Computed values

When Cu6ZnBi (Pmm2) (-2% biaxial strain in the (010) plane) is calculated with DFT (LDA), the D(E) averaged from about 0.2 eV below to about 0.2 eV above E_F is 0.287 states/eV per atom.
When LaPd2Ge2 (I4/mmm) is calculated with DFT (PBE), the atomic volume is 20 Å³/atom.
When Cs2TiCl6 (Fm-3m) is calculated with DFT (PBE), the calculated VBM–CBM gap is 2.2 eV. Experiment gives Cs2TiCl6 (Fm-3m) an optical gap of 2.54 eV (film, optical absorption onset).
When wurtzite ClLi is calculated with DFT (PBE), the atomic volume is 21 Å³/atom. When ClLi (Fm-3m) is measured, the volume is 17.00 Å³/atom (diffraction).
When Cu2MgSe4Sn (C2/m, no. 12) is calculated with DFT (PBEsol) (remark: doubtful: it includes the strain energy of another functional's geometry), the formation energy from the elements is -0.4 eV per atom.
When CsW2O6 (Fd-3m) (+2% biaxial strain in the (001) plane) is calculated with DFT (LDA) (remark: doubtful), the D(E) averaged from about 0.4 eV below to about 0.4 eV above E_F is 0.503 states/eV per atom.
When Hg3Se3SnTe (P4mm, no. 99) is calculated with rev-vdW-DF2, the D(E) averaged from about 0.2 eV below to about 0.2 eV above E_F is 0.366 states/eV per atom.
When HfMg2Si2Zr (P-3m1, no. 164) is calculated with SevenNet-l3i5 (machine-learned potential), the compression modulus is 80 GPa.
When C3Si7 (R3m, no. 160) (under biaxial strain of -1.5% in the (0001) plane) is calculated with MEAM (force field), the elastic strain energy is 5.642 meV per atom and the avg. in-plane stress (+ = tension) is -4.325 GPa.
We ran PBE+D3 on In3AlSbAs3 (P3m1) and found that its elastic constant C44 is 20.84 GPa, its Poisson's ratio (Voigt–Reuss–Hill average) is 0.294, its calculated Vickers hardness (empirical relation) is 3.656 GPa, its longitudinal wave speed c_L in a polycrystal is 4.040 km/s, its v_t (polycrystal) is 2.181 km/s and its Debye temperature from elastic wave velocities is 235.2 K.
We ran revPBE on MgS3Se2Zn4 (R3m, no. 160) (under biaxial strain of -2.4% in the (0001) plane) and found that its calculated min. direct gap is 1.839 eV.
We ran DFT (PBE) on Ga6AlN7 (C2/m) (+1% biaxial strain in the (100) plane) and found that its calculated VBM–CBM gap is 0.6 eV.
When HfO6Pb2Ti (Pmm2, no. 25) is calculated with DFT (PBEsol) (remark: without LO-TO splitting), the top zone-centre optical mode is 721 cm^-1.
When InSc2N3 (P-3m1) (+1.6% biaxial strain in the (0001) plane, other dimensions held) is calculated with DFT (LDA), the calculated VBM–CBM gap is 1.0 eV.
When GeSe4Sn (P2/m, no. 10) (uniaxial ε_[001] = +2%, ε_⊥ = 0) is calculated with DFT (LDA), the elastic strain energy is 3.350 meV per atom and the uniaxial stress (+ tensile, − compressive) is 2.251 GPa.
When cubic perovskite LaO3Ti is calculated with DFT (PBE), the formation energy from the elements is -3.2 eV per atom.
When Cd3ZnSe4 (P3m1) (-1.5% biaxial strain in the (0001) plane) is calculated with DFT (PBEsol), the strain perpendicular to the (0001) plane is 1.235 %.
We ran PET-MAD-S 1.6 (machine-learned potential) on CsCuS4Y2 (Cmcm, no. 63) and found that its atomic volume is 24 Å³/atom.
When MnO2Zn (Cm, no. 8) is calculated with DFT (PBEsol), the average Mn-site bond length (4 nearest neighbors) is 2.007 Å.
When CTi3O8 (P3m1) is calculated with SevenNet-l3i5 (machine-learned potential), the formation energy from the elements is -2.4 eV per atom.
We ran LDA (VWN) on AgBrClIn (Amm2, no. 38) and found that its conduction-band effective mass is 0.41 m_0.
We ran DFT (PBE) on a sheet of NbS6W2 (biaxially strained in plane by +1%) and found that its vacuum work function is 5.8 eV.
When GaInS3 (Cm, no. 8) (under biaxial strain of -0.75% in the (010) plane) is calculated with PET-MAD-S 1.6+D3(BJ) (machine-learned potential), the atomic volume is 21 Å³/atom.
When InPbS (R-3m) (at 3 GPa) is calculated with rev-vdW-DF2, the change in cell volume is -7.757 %.
We ran optB88-vdW on TaNbCN (P3m1) (-1.2% biaxial strain in the (0001) plane) and found that its D(E) averaged from about 0.2 eV below to about 0.2 eV above E_F is 0.578 states/eV per atom.
We ran DFT (r2SCAN) on C3Si2Sn (Cm, no. 8) (remark: doubtful: it includes the strain energy of another functional's geometry) and found that its formation energy from the elements is 0.1 eV per atom.
When Ga5In2P7 (R3m, no. 160) (ε_[1-100] = +1.5%, uniaxial) is calculated with GFN1-xTB (tight binding), the elastic strain energy is 1.488 meV per atom and the uniaxial stress (+ tensile, − compressive) is 1.394 GPa.
We ran DFT (PBE) on AlB5N4P2 (Cm, no. 8) and found that its formation energy from the elements is -0.5 eV per atom.
We ran HSE06@PBE on a sheet of In3GaSe4 (+4.8% uniaxial strain in its plane, at right angles to a shortest lattice vector, other dimensions held) and found that its calculated VBM–CBM gap is 1.6 eV.
When AlIn2Sb3 (P3m1, no. 156) is calculated with DFT (PBE), the formation energy from the elements is -0.1 eV per atom.
We ran hybrid DFT (HSE06) on O2Si (Pna2_1, no. 33) and found that its calculated min. direct gap is 7.446 eV. When O2Si (P42/mnm) is measured, the optical gap is 8.75 eV (single crystal, 290 K, optical absorption threshold).
We ran DFT (PBEsol) on cubic antiperovskite CMgNi3 and found that its D(E) averaged from about 0.2 eV below to about 0.2 eV above E_F is 0.879 states/eV per atom.